At the MS-B86bl level, fluorite-type BiO2 shows a mean density of states in a window of roughly ±0.4 eV centred on E_F of 0.581 states/eV per atom and an energy relative to the rutile phase of 119.5 meV per atom. According to r²SCAN, trigonal GeBi2Sb2S7 [#164] has an electron band mass of 0.25 m_e. At the r²SCAN level, Sc2Pd3ZnSi4 [P-4m2] shows an atomic volume of 15.9 Å³/atom. In the lab, Hf (P63/mmc) shows a band gap of 0 eV (a metal, no gap). At the rev-vdW-DF2 level, cubic Hf [#229] shows a calculated bandgap energy of 0.00 eV. At the BLYP level, orthorhombic Hf5C4As [#71] shows a mean density of states in a window of roughly ±0.2 eV centred on E_F of 0.175 states/eV per atom. According to GW (G₀W₀@r2SCAN), K2CaBr4 [I4/mmm] (on the lattice of Rb2CaBr4) has a calculated bandgap energy of 6.49 eV. In experiments on unstrained Cr2B (Fddd), the band gap is 0 eV (a metal, no gap). According to HSE06, orthorhombic Cr2B [#70] (+1.2% (001) biaxial strain) has a calculated bandgap energy of 0.00 eV. According to PBEsol, tetragonal Fe3CoAl4 [#123] (at 4 GPa) has a ΔV/V_0 of -1.972 %. At the HSE06 level, monoclinic Cs2HfO3 [#14] (remark: doubtful: it includes the strain energy of another functional's geometry) shows an E_f of -2.50 eV atom⁻¹. According to MACE-MPA-0 (machine-learned potential), Ni2Ag3Cu2 [C2/m] has a G_Hill of 29.55 GPa, an isotropic Young's modulus in the Voigt–Reuss–Hill (VRH) scheme of 81.47 GPa, a ν (Hill average) of 0.379, a polycrystalline longitudinal sound velocity of 4.006 km s⁻¹, an aggregate shear-wave velocity V_S of 1.770 km s⁻¹ and a Debye temperature Θ_D from the average sound velocity of 245.1 K. According to r2SCAN+D3(BJ), C23H11F5Se2S2 [P-1] has an atomic volume of 11.7 Å³/atom. According to HSE06, Mg3Cd3S4Se2 [P3m1] (-3% biaxial strain in the (0001) plane) has a calculated bandgap energy of 2.21 eV.